DFT results

Task: estimate the DFT-PBEsol result for manganese sulfide in R-3m (under biaxial strain of +3% in the (10-10) plane).
Answer: lattice constant a 3.542 angstrom, c lattice constant 8.912 angstrom, ρ 4.366 g/cc, avg. NN distance r_NN 2.515 angstrom, distance from sulfur to the closest atom in its first coordination shell 2.515 angstrom and longest S bond length in the first coordination shell 2.566 angstrom
When unstrained MnS (α, cubic, Fm-3m) is measured, the density is 4 g/cm³ (298 K).

Q: What does HSEsol give for GeTiO2Se in Pmm2?
A: The calculated smallest direct gap is 0.794 eV.

Task: estimate the DFT-r2SCAN result for scandium niobate in P-4m2.
Answer: V/N 10.6 Å³ per atom

Task: estimate the optB88-vdW result for wurtzite indium phosphide.
Answer: V/N 26.4 Å³ per atom
When InP (F-43m) is measured, the volume is 25.27 Å³/atom (diffraction).

Q: What does DFT (LDA) give for MnFeB8 in P2/m (+2.25% shear deformation between [100] and [010])?
A: The average DOS within approximately ±0.2 eV of the Fermi level is 0.218 states/eV per atom, the DOS spin polarization near E_F is -4.85 % and the max. atomic spin moment m_s is 0.512 μ_B.

Task: estimate the EAM (force field) result for CoNi in Pm-3m (remark: doubtful: the cell is unstable against strain in DFT).
Answer: elastic stiffness c11 132.0 GPa, elastic stiffness c12 156.4 GPa and elastic stiffness c44 114.9 GPa

Q: What does DFT-r2SCAN give for lanthanum aluminate in Imma (under biaxial strain of +1.2% in the (001) plane) (remark: doubtful)?
A: The directionally averaged hole effective mass (harmonic mean) is 1.694 m0.

Task: estimate the PET-OMat-S (machine-learned potential) result for TaNbSe5 in Cmcm (at 1 GPa).
Answer: V/N 39.5 Å³ per atom

Q: What does PET-MAD-S 1.6+D3(BJ) (machine-learned potential) give for a two-dimensional (2D) nanosheet of zirconium diselenide (uniaxially strained in-plane by +1.5%, normal to a shortest lattice vector) (remark: without LO-TO splitting)?
A: The highest optical phonon frequency at Γ is 254 cm-1.

Task: estimate the DFT-PBEsol result for NiAs-type titanium arsenide in P63/mmc (+1.6% (0001) biaxial strain, out-of-plane dimension fixed).
Answer: average DOS within approximately ±0.2 eV of the Fermi level 0.811 states/eV per atom, average Fermi velocity 2.955 10⁵ m/s, strain energy E_s 5.436 meV/atom and mean in-plane normal stress in the tension-positive convention 3.863 GPa

Task: estimate the DFT-r2SCAN result for Ba2SrZr3O9 in Cmmm.
Answer: calculated bandgap energy 3.84 eV

Q: What does DFT-PBE give for FeSi2 in P4/mmm (+1.5% uniaxial strain along [100])?
A: The average DOS within approximately ±0.2 eV of the Fermi level is 0.398 states/eV per atom, the average Fermi velocity is 2.243 10⁵ m/s, the strain energy E_s is 2.464 meV/atom and the applied uniaxial stress (σ > 0 for tension) is 4.157 GPa.